First-principles data

crystal	theory	cell volume per atom [Å3/atom]	experiment
zinc-blende ZnSe	PBE0	23.1	volume 22.76 Å³/atom (diffraction)